Calculated properties

According to r2SCAN meta-GGA, ZrWCoSi2 in I-4m2 (+1.5% biaxial strain in the (110) plane) has a net magnetization of 0.45 μB/atom.
According to DFT (PBEsol), YZr2Au in P4mm has a N(E) within ~0.2 eV of EF of 1.052 states/eV per atom, a mean Fermi velocity ⟨vF⟩ of 2.459 10⁵ m/s, a GH of 37.40 GPa, an E_Hill of 98.07 GPa, a C11 of 139.2 GPa and a C12 of 49.93 GPa.
According to DFT (PBEsol), ordered BaSn0.5Ge0.5 in Amm2 has a V/N of 34.9 Å³/atom.
According to DFT (PBEsol), wolframite-type NiMoO4 (+2% biaxial strain in the (010) plane, other dimensions held) (remark: not the ground state) has a frequency of the lowest Γ-point optical mode (negative values denote imaginary frequencies) of 97.90 1/cm.
According to DFT (PBEsol), Fe4GaAlSn2 in Pmmm has a formation enthalpy of 0.01 eV per atom.
According to DFT-LDA, MgRuSn in Pmmm has a shear sound speed (polycrystalline) of 2.894 km/s and an elastic Debye temperature θD of 354.5 K.
At the BEEF-vdW level, geikielite (MgTiO3) in R-3 (+2% biaxial strain in the (11-20) plane) shows a V/N of 10.9 Å³/atom. In the lab, unstrained MgTiO3 (R-3) shows a volume of 10.26 Å³/atom (diffraction).
At the PBEsol+SOC level, CeFeCoP2 in I-4m2 shows a N(E) within ~0.4 eV of EF of 1.638 states/eV per atom.
According to r2SCAN+SOC, SrPtGa3 in I4mm has a formation enthalpy of -0.73 eV per atom.
At the Hartree-Fock level, ordered InSi0.25Ge0.75P in Cm shows a computed band gap of 6.13 eV.
According to MACE-MPA-0 (machine-learned potential), Zr4Si2CN in P-3m1 (-0.75% biaxial strain in the (0001) plane) (remark: without LO-TO splitting) has a highest-frequency Γ mode without LO–TO splitting of 463 1/cm.
According to r2SCAN meta-GGA, MgSbSe2I in C2/m has an average distance from Se to its 4 nearest neighbors of 2.804 angstrom.
At the rVV10 level, YHBr2 in P63/mmc (+2.4% biaxial strain in the (0001) plane, other dimensions held) (remark: without LO-TO splitting) shows a highest-frequency Γ mode without LO–TO splitting of 985 1/cm.
According to r2SCAN+rVV10, BaAuSn in P63/mmc has a computed band gap of 0.00 eV.
According to PET-OMat-S (machine-learned potential), Zr3In2Ga in P4/mmm has a V/N of 21.1 Å³/atom.
At the r2SCAN+D3(BJ) level, Li2S in Pnma (remark: without LO-TO splitting) shows a highest-frequency Γ mode without LO–TO splitting of 489 1/cm. As measured, Li2S (Fm-3m) has a highest zone-centre phonon of 373 cm⁻¹ (powder, Raman spectroscopy).